1. NaBaIrH6 (space group F-43m, #216): r2SCAN electronic permittivity 3.47, lowest optical vibration at Γ 102 cm⁻¹, highest vibration at Γ, with the longitudinal shift 2039 cm⁻¹, mean frequency of the polar vibrations 107 cm⁻¹
2. ThAuSn (space group P3m1, #156): r2SCAN phonon-limited resistivity at 300 K along the best direction 47.30 μΩ cm, ratio of the highest to the lowest resistivity by direction 1.08, phonon-limited resistivity at 77 K by Ziman's formula in r2SCAN 10.85 μΩ cm, rise of the phonon-limited resistivity with temperature at 300 K in r2SCAN 0.34 % per K, Drude lifetime of the electrons at 300 K in r2SCAN 7.2 fs, plasma energy in r2SCAN 3.75 eV
3. Sr2O(CN2) (space group R-3m, #166): r2SCAN, of the electrons alone, at long wavelengths refractive index 1.802, birefringence 0.259
4. wurtzite aluminum antimonide: r2SCAN+rVV10, averaged at 300 K mean hole mass 0.57 mₑ; vs lab value: AlSb (F-43m): hole mass 0.4 m_e (mean value)
5. Ti2Al7C (space group R-3m): PBEsol formation energy -0.27 eV/atom
6. Ba7In2SbN2 (space group Cmmm, #65): r2SCAN+rVV10 formation energy -0.80 eV/atom
7. LiYSe2 (space group Cm, #8), gap: HSE06, wavelength: 589, thickness: 500: r2SCAN with independent particles and HSE06's gap, where absorption reaches 1 per μm (remark: by direct transitions alone, 1.68 eV above the indirect gap) photon energy at which absorption reaches 1 per μm 2.75 eV
8. Li2MgZrO4 (space group I-4m2, #119): r2SCAN formation energy -2.95 eV/atom
9. Hf3HgB4 (space group P-6m2, #187): r2SCAN formation energy -0.83 eV/atom
10. YPt3H (space group Pm-3m, #221): r2SCAN, intrinsic part, bands filled at 300 K spin Hall conductivity in r2SCAN -88 ħ/e S/cm, spin Hall conductivity in r2SCAN with the spin along its own flow 0 ħ/e S/cm
11. CsBrF (space group I4/mmm, #139): r2SCAN, from the elastic constants longitudinal sound speed of a polycrystal 2.72 km/s, shear sound speed of a polycrystal 1.38 km/s, Debye temperature from the elastic constants 142 K
12. Ti2W4Tc (space group I4/mmm, #139): r2SCAN density 14.16 g/cm³, energy above competing phases 35 meV/atom, cohesive energy 6.97 eV/atom, states at Fermi level 0.54 per eV per atom
13. Li4ZrPt3Au2 (space group P4/mmm, #123): r2SCAN mean ε2 of the transitions between bands from 800 to 2500 nm 36.1, mean absorption of a small sphere in water from 700 to 1350 nm 5.4 μm² per μm³, mean absorption of a small sphere in water from 400 to 700 nm 19.5 μm² per μm³
14. NaTlRe2O8 (space group P-3m1, #164): r2SCAN, of the electrons alone, at long wavelengths birefringence 0.135, refractive index 1.646
15. bismuth selenobromide (space group Pmmn, #59): r2SCAN+rVV10 volume 32.0 Å³/atom
16. HfGeTe4 (space group Cmc21): HSE06 computed band gap 0.71 eV; vs lab value: band gap 0.6 eV (UV-vis-NIR absorption)